LuWO₅ (space group C2/c) was studied in r2SCAN+U, where its volume equals 18.0 Å^3/atom.

When MgF2 (P42/mnm) is measured, the volume is 10.88 Å³/atom (diffraction). Within HSEsol, magnesium difluoride (MgF₂) (space group P3̄1m) is found to have a volume of 10.5 Å^3/atom.